[r²SCAN] TlBS3(010) surface (P2_1/c), thickness t = 5.9 Å: ionization energy = 4.91 eV
[PBEsol] cotunnite-type CaH2(010) surface, thickness t = 7.1 Å: ionization energy = 4.54 eV
[PBE+D3(BJ)] α-CuInSe2(110) surface, thickness t = 8.3 Å: ionization energy = 4.94 eV; vs experimental value: CuInSe2 (I-42d): ionisation energy 5.65 eV (single crystal, (011) face, photoelectron spectroscopy)
[HSE06@PBE] Rb2BrI (P4/mmm), (110) surface, 10.6 Å film: ionization energy = 6.41 eV
[PBEsol] HfO2 (Pca21), (100) surface, 10.4 Å film: ionization energy = 7.20 eV
[PBE+D3(BJ)] CdCl2 (R-3m), sheet, 4 layers: ionization energy = 7.94 eV
[LDA] GaAl2PAs2(11-20) surface (P3m1), thickness t = 7.9 Å: ionization energy = 5.44 eV
[HSE06@PBE] GeSiO4 (Cc), (010) surface, 13.3 Å film: ionization energy = 8.17 eV